CsScS2O8 (P-3m1) by r2SCAN meta-GGA (remark: doubtful) -> hole effective mass (harmonic mean over directions) 3.176 m_e
orthorhombic Sc2GaN3 (Immm), same cell size and shape as Sc2AlN3 by DFT (PBEsol) -> avg. NN distance rNN 2.143 Å, mean distance d_avg of the 6 nearest atoms from the Ga site 2.156 Å
tetragonal LiCuAl2Se4 (I-4) by r2SCAN meta-GGA -> softest optical mode frequency at q = 0 (negative if unstable) 70.77 1/cm, average electronic part of the relative permittivity 5.697, directionally averaged long-wavelength refractive index 2.387, optical birefringence (extraordinary minus ordinary) -0.015
rhombohedral YGaCO (R-3m), uniaxial strain ∥ [1-100]: -3% by DFT (PBEsol) -> low-frequency dielectric constant 20.1
orthorhombic Ca3Cu2O5 (Immm) by BLYP -> density of states within about 0.4 eV of the Fermi energy 0.204 states/eV per atom
rhombohedral CaPbTe2 (R-3m) by r2SCAN meta-GGA -> hole effective mass (harmonic mean over directions) 0.283 m_e
monoclinic VNi (P2_1/m), uniaxial strain ∥ [010]: -0.8% by r2SCAN+rVV10 -> cell volume per atom 11.5 A^3/atom
monoclinic Ba2BiTaO6, +1% equibiaxial strain in (100) by HSE06 hybrid DFT -> calculated Eg^dir 3.571 eV [measured: Ba2BiTaO6 (R-3): band gap = 3.2 eV (film, 40 nm, optical absorption)]
Tl3SO4F (P-43m) by SevenNet-l3i5 (machine-learned potential) -> cell volume per atom 20.6 A^3/atom
trigonal BiTeF (P3m1), uniaxial strain ∥ [11-20]: -0.8% by HLE16 -> calculated band gap 1.80 eV
Ta2NbW3 (Cmmm) by r2SCAN+D3(BJ)-ATM -> formation energy from the elements -0.05 eV/atom
RuPt3 (Pm-3m) by PET-OMAD-S (machine-learned potential) -> Voigt–Reuss–Hill shear modulus 114.8 GPa, VRH-averaged elastic modulus E 302.9 GPa, maximum phonon frequency at Γ (simulation cell) 198.1 1/cm, mixing enthalpy (reference states: Pt and Ru, both in space group Fm-3m) 33.92 meV/atom, Poisson's ratio from the Hill-averaged bulk and shear moduli 0.319, polycrystalline P-wave velocity 4.700 km s⁻¹
monoclinic PbCdSn2Te4 (P2/m), uniaxial strain ∥ [001]: -1.6% by r2SCAN meta-GGA -> maximum first-shell bond length around tellurium 3.223 Å, mean ε_trans 0.536 %
rhombohedral KNaO6At2 (R3) by DFT (PBEsol) (remark: without LO-TO splitting) -> top zone-centre optical mode 679 1/cm
MgAl2O4 spinel, -0.8% equibiaxial strain in (111) by DFT (PBEsol) -> softest optical mode frequency at q = 0 (negative if unstable) 250.9 1/cm, isotropic average of the lattice thermal conductivity tensor at 300 K 36.57 W/(m·K), lattice thermal conductivity perpendicular to the c axis at 300 K 36.32 W/(m·K), c-axis phonon thermal conductivity κph at T = 300 K 37.06 W/(m·K), isotropic average of the lattice thermal conductivity tensor at 300 K in the absence of isotopic disorder 37.01 W/(m·K) [measured: unstrained MgAl2O4 (spinel, Fd-3m): thermal conductivity = 0.15 W/(cm K) (single crystal, 298 K), thermal conductivity = 15.1 W/(m K) (ceramic), thermal conductivity = 14.6 W/(m K) (300 K)]
orthorhombic Re2CoSn3 (Cmmm) by SevenNet-0 (machine-learned potential) (remark: without LO-TO splitting) -> top zone-centre optical mode 204 1/cm
Ru8Ga (I4/mmm) by DFT (PBEsol) -> density of states within about 0.2 eV of the Fermi energy 0.809 states/eV per atom, Voigt–Reuss–Hill shear modulus 158.7 GPa, VRH-averaged elastic modulus E 403.9 GPa, elastic stiffness c11 495.2 GPa, elastic stiffness c12 192.9 GPa, elastic stiffness c13 202.4 GPa
karrooite (MgTi2O5) (Cmcm) by PBEsol+DMFT -> long-time d-shell moment in the paramagnet (maximum over sites) 0.027 Bohr magnetons, largest instantaneous d-shell magnetic moment 1.167 Bohr magnetons
monoclinic Cu4ZnAl (C2/m), -1.5% equibiaxial strain in (100) by BEEF-vdW -> cell volume per atom 12.8 A^3/atom
HfZnIn (P63/mmc) by r2SCAN meta-GGA -> formation energy from the elements -0.22 eV/atom
hexagonal Ba2Zn2Sb2O (P6_3/mmc) by DFT (PBEsol) -> elastic stiffness c13 27.99 GPa, elastic stiffness c33 76.44 GPa, elastic stiffness c44 39.34 GPa, Poisson's ratio from the Hill-averaged bulk and shear moduli 0.235, polycrystalline P-wave velocity 3.927 km s⁻¹, shear sound speed (polycrystalline) 2.312 km s⁻¹
orthorhombic Pt3Au6Zn2Hg (Cmm2) by HISS -> density of states within about 0.4 eV of the Fermi energy 0.232 states/eV per atom, mixing energy relative to PtAu2Zn and PtAu2Hg in the P4mm structure 15.09 meV/atom
orthorhombic Sc2SSe2 (Immm), at 3 GPa by r2SCAN meta-GGA -> calculated band gap 0.59 eV
rhombohedral HgBe4STe4 (R3m) by DFT (PBEsol) -> elastic Debye temperature θD 266.3 K